First-principles data

We ran r2SCAN on PbSnZnSe3 (I4mm) (at 3 GPa) and found that its lattice parameter a is 4.157 Å, its lattice parameter c is 17.09 Å, its mass per unit volume is 7.062 g/cm3, its mean nearest-neighbour (NN) spacing is 2.596 Å, its shortest Zn–neighbor distance in the first coordination shell is 2.440 Å and its maximum first-shell bond length around zinc is 2.482 Å.
We ran PBEsol on Fe5Co2Pd (I-4m2) (+1% biaxial strain in the (001) plane) and found that its lattice parameter a is 4.035 Å, its lattice parameter c is 11.56 Å, its mass per unit volume is 8.888 g/cm3, its mean nearest-neighbour (NN) spacing is 2.452 Å, its shortest Pd–neighbor distance in the first coordination shell is 2.515 Å and its maximum first-shell bond length around palladium is 2.894 Å.
We ran PBEsol on NdPd2Ge2 (I4/mmm, tetragonal) and found that its lattice parameter a is 4.234 Å, its lattice parameter c is 10.28 Å, its mass per unit volume is 9.049 g/cm3 and its mean nearest-neighbour (NN) spacing is 2.640 Å.
When ordered BaZr0.75Ti0.25O3 (P4/mmm, tetragonal) is calculated with r2SCAN, the lattice parameter a is 4.166 Å, the lattice parameter c is 16.57 Å, the mass per unit volume is 6.134 g/cm3, the mean nearest-neighbour (NN) spacing is 2.225 Å, the shortest O–neighbor distance in the first coordination shell is 1.932 Å and the maximum first-shell bond length around oxygen is 2.136 Å.
We ran r2SCAN on hexagonal ε-NbN and found that its lattice parameter a is 2.981 Å, its lattice parameter c is 11.24 Å, its mass per unit volume is 8.205 g/cm3, its mean nearest-neighbour (NN) spacing is 2.213 Å, its shortest N–neighbor distance in the first coordination shell is 2.204 Å and its maximum first-shell bond length around nitrogen is 2.241 Å. Experimentally, it has a = 2.959, c = 11.271 Å (ε, hexagonal). Experimentally, NbN (phase not stated) has a density of 8.4 g/cm³ (298 K).
When C6H10S2 (P21/c) (-0.75% biaxial strain in the (001) plane) is calculated with HSE06+D3, the lattice parameter a is 5.216 Å, the unit cell dimension b is 13.74 Å, the lattice parameter c is 11.54 Å, the mass per unit volume is 1.259 g/cm3, the mean nearest-neighbour (NN) spacing is 1.169 Å and the shortest C–neighbor distance in the first coordination shell is 1.082 Å.
When Ga4Al2AsSb5 (C2) (-1% biaxial strain in the (001) plane) is calculated with HSE06, the lattice parameter a is 13.43 Å, the unit cell dimension b is 6.006 Å, the lattice parameter c is 8.620 Å, the mass per unit volume is 5.104 g/cm3, the mean nearest-neighbour (NN) spacing is 2.567 Å and the shortest Sb–neighbor distance in the first coordination shell is 2.616 Å.
When InGa3Al2As2Sb4 (P1, triclinic) (uniaxial [010] strain of +2%) is calculated with HSE06, the lattice parameter a is 7.414 Å, the unit cell dimension b is 7.569 Å, the lattice parameter c is 7.388 Å, the mass per unit volume is 5.000 g/cm3, the mean nearest-neighbour (NN) spacing is 2.552 Å and the shortest Ga–neighbor distance in the first coordination shell is 2.475 Å.
We ran r2SCAN on Ti2PtAl3 (Cmmm, orthorhombic) and found that its lattice parameter a is 3.811 Å, its unit cell dimension b is 12.05 Å, its lattice parameter c is 4.009 Å, its mass per unit volume is 6.706 g/cm3, its mean nearest-neighbour (NN) spacing is 2.743 Å and its shortest Pt–neighbor distance in the first coordination shell is 2.726 Å.
We ran r2SCAN on Nb5MoCo4 (P4/mmm, tetragonal) (-0.5% isotropic strain within the (001) plane) and found that its lattice parameter a is 3.180 Å, its lattice parameter c is 14.30 Å, its mass per unit volume is 9.138 g/cm3, its mean nearest-neighbour (NN) spacing is 2.653 Å, its shortest Nb–neighbor distance in the first coordination shell is 2.621 Å and its maximum first-shell bond length around niobium is 3.180 Å.
When C2H10BN (P21/c, monoclinic) (1.5 GPa) is calculated with HSE06+D3, the lattice parameter a is 6.671 Å, the unit cell dimension b is 5.510 Å, the lattice parameter c is 11.42 Å, the mass per unit volume is 0.965 g/cm3, the mean nearest-neighbour (NN) spacing is 1.114 Å and the shortest C–neighbor distance in the first coordination shell is 1.084 Å. In experiments on C2H10BN (P21/c), a = 7.045, b = 5.837, c = 12.233 Å (single crystal, 150 K, single-crystal X-ray diffraction, on the paper's own axes).
When MnRuIrGa (R3m) is calculated with PBEsol, the lattice parameter a is 4.214 Å, the lattice parameter c is 10.32 Å, the mass per unit volume is 13.12 g/cm3 and the mean nearest-neighbour (NN) spacing is 2.572 Å.
When BiNiO3 (R3c, rhombohedral) (uniaxial [0001] strain of +1%) is calculated with r2SCAN, the lattice parameter a is 5.420 Å, the lattice parameter c is 13.36 Å, the mass per unit volume is 9.253 g/cm3, the mean nearest-neighbour (NN) spacing is 2.017 Å, the shortest Ni–neighbor distance in the first coordination shell is 1.936 Å and the maximum first-shell bond length around nickel is 1.964 Å.
When rock-salt ZnO (Fm-3m) (-1.5% uniaxial strain along [111]) is calculated with HSE06, the lattice parameter a is 4.265 Å, the mass per unit volume is 6.968 g/cm3, the mean nearest-neighbour (NN) spacing is 2.133 Å, the shortest Zn–neighbor distance in the first coordination shell is 2.133 Å, the maximum first-shell bond length around zinc is 2.133 Å and the mean ε_trans is 0.422 %. Experimentally, ZnO (rock salt, Fm-3m) has a = 4.28 Å (high-pressure allotrope). Experimentally, unstrained ZnO (rock salt, Fm-3m) has a density of 6.91 g/cm³.
When In2AlPAs2 (P3m1) (at 3 GPa) is calculated with r2SCAN, the lattice parameter a is 4.106 Å, the lattice parameter c is 20.21 Å, the mass per unit volume is 4.924 g/cm3 and the mean nearest-neighbour (NN) spacing is 2.483 Å.
We ran r2SCAN on TiMo3 (Immm, orthorhombic) and found that its lattice parameter a is 3.163 Å, its unit cell dimension b is 4.419 Å, its lattice parameter c is 8.967 Å, its mass per unit volume is 8.896 g/cm3 and its mean nearest-neighbour (NN) spacing is 2.699 Å.
We ran HSE06 on K6H4ClF (C2/m) and found that its lattice parameter a is 21.08 Å, its unit cell dimension b is 4.064 Å, its lattice parameter c is 7.106 Å, its mass per unit volume is 1.697 g/cm3, its mean nearest-neighbour (NN) spacing is 2.816 Å and its angle β between the conventional lattice vectors a and c is 109.5 °.
We ran r2SCAN on CrPt2In (P4/mmm, tetragonal) (+2.4% isotropic strain within the (001) plane) and found that its lattice parameter a is 4.223 Å, its lattice parameter c is 3.713 Å, its mass per unit volume is 13.97 g/cm3, its mean nearest-neighbour (NN) spacing is 2.811 Å, its shortest Cr–neighbor distance in the first coordination shell is 2.811 Å and its maximum first-shell bond length around chromium is 2.986 Å.
We ran HSE06+D3 on C16H4Cl4N4 (P-1, triclinic) (0.5 GPa) and found that its lattice parameter a is 5.768 Å, its unit cell dimension b is 6.142 Å, its lattice parameter c is 10.39 Å, its mass per unit volume is 1.856 g/cm3, its mean nearest-neighbour (NN) spacing is 1.313 Å and its shortest Cl–neighbor distance in the first coordination shell is 1.703 Å.
When Hf5Pd (Cmmm) is calculated with r2SCAN, the lattice parameter a is 4.903 Å, the unit cell dimension b is 15.15 Å, the lattice parameter c is 3.333 Å, the mass per unit volume is 13.40 g/cm3, the mean nearest-neighbour (NN) spacing is 2.891 Å and the shortest Pd–neighbor distance in the first coordination shell is 2.788 Å.
We ran r2SCAN on Mg2NiO3 (Immm, orthorhombic) and found that its lattice parameter a is 2.963 Å, its unit cell dimension b is 4.181 Å, its lattice parameter c is 8.850 Å, its mass per unit volume is 4.703 g/cm3 and its mean nearest-neighbour (NN) spacing is 2.086 Å.
When Bi2O2S (Pnnm, orthorhombic) (6 GPa) is calculated with HSE06, the lattice parameter a is 3.762 Å, the unit cell dimension b is 11.68 Å, the lattice parameter c is 3.762 Å, the mass per unit volume is 9.685 g/cm3, the mean nearest-neighbour (NN) spacing is 2.442 Å and the shortest S–neighbor distance in the first coordination shell is 3.129 Å. When Bi2O2S (Pnnm) is measured, a = 3.874 Å (X-ray diffraction, on the paper's own axes).
When SrSnSb2O8 (C2/m, monoclinic) is calculated with r2SCAN, the lattice parameter a is 8.075 Å, the unit cell dimension b is 5.953 Å, the lattice parameter c is 7.595 Å, the mass per unit volume is 5.269 g/cm3, the mean nearest-neighbour (NN) spacing is 1.947 Å and the angle β between the conventional lattice vectors a and c is 93.89 °.
When PdAu8 (I4/mmm, tetragonal) is calculated with r2SCAN, the lattice parameter a is 8.685 Å, the lattice parameter c is 4.113 Å, the mass per unit volume is 18.01 g/cm3 and the mean nearest-neighbour (NN) spacing is 2.872 Å.